Calculated properties

* InAlSe3 [R3m]: rev-vdW-DF2 cell volume per atom 25.8 Å³ per atom
* Y3HfO [Pm-3m, #221]: PBEsol cell volume per atom 21.5 Å³ per atom
* LuScMn2Ru2Si2Ge2 [C222, #21], superlattice with a 1 + 1 repeat: MACE-MPA-0 (machine-learned potential) cell volume per atom 16.2 Å³ per atom
* Ti2CdAu [P21/m, #11], superlattice with a 2 + 2 repeat: MACE-MPA-0 (machine-learned potential) cell volume per atom 17.6 Å³ per atom
* Fe4MnCoPt2 [P-6m2], 1 + 1 superlattice: optB88-vdW (remark: doubtful) cell volume per atom 12.7 Å³ per atom
* Au4TiCu [C2/m, #12], superlattice with a 2 + 2 repeat: SevenNet-l3i5 (machine-learned potential) cell volume per atom 16.9 Å³ per atom
* Ba2Cu3 [R-3m, #166]: r2SCAN cell volume per atom 28.7 Å³ per atom
* Ag5Sn [Cmmm, #65]: PBEsol cell volume per atom 17.6 Å³ per atom
* Mn2B [I4/mcm, #140]: PBEsol cell volume per atom 8.5 Å³ per atom [expt.: volume = 9.29 Å³/atom (diffraction)]
* rocksalt VC [Fm-3m, #225]: LDA cell volume per atom 8.6 Å³ per atom [expt.: volume = 9.14 Å³/atom (diffraction)]
* ZnGePSb [Cc]: HSE06 cell volume per atom 23.9 Å³ per atom
* NaCuMnTeSe [P3m1, #156], superlattice with a 2 + 2 repeat: PBEsol cell volume per atom 22.4 Å³ per atom
* ZnIn2GeAs2P2 [P-421m, #113], superlattice with a 2 + 2 repeat: r2SCAN cell volume per atom 24.1 Å³ per atom
* TiIrRh [P2/m, #10], superlattice with a 1 + 1 repeat: MACE-MPA-0 (machine-learned potential) cell volume per atom 14.6 Å³ per atom
* ordered Pd2Al1.5Ga1.5 [P2/m, #10], superlattice with a 1 + 1 repeat: r2SCAN cell volume per atom 16.0 Å³ per atom
* Ca2Sn4Se3S3 [P2/m], 1 + 1 superlattice: LDA cell volume per atom 24.4 Å³ per atom
* In2AlGaSe6 [R3m], 1 + 1 superlattice: rev-vdW-DF2 cell volume per atom 25.9 Å³ per atom
* CaCuAuSn2 [P2/c, #13], superlattice with a 2 + 2 repeat: HSE06 cell volume per atom 23.1 Å³ per atom
* TiTaMoCo [Imm2, #44]: PBEsol cell volume per atom 14.7 Å³ per atom
* LaAlTeSe [Pm, #6], superlattice with a 1 + 1 repeat: vdW-DF-C09 cell volume per atom 27.0 Å³ per atom
* BaPtInGe2 [I4mm, #107]: HSE06 cell volume per atom 23.4 Å³ per atom
* CsRbHfF4Br2 [Cm], 1 + 1 superlattice: PBEsol cell volume per atom 26.4 Å³ per atom
* Pb5SnSe6 [P4/mmm]: r2SCAN+rVV10+SOC cell volume per atom 28.4 Å³ per atom
* SnPbBiSbO4Cl2 [Cm, #8], superlattice with a 2 + 2 repeat: MACE-MPA-0 (machine-learned potential) cell volume per atom 19.8 Å³ per atom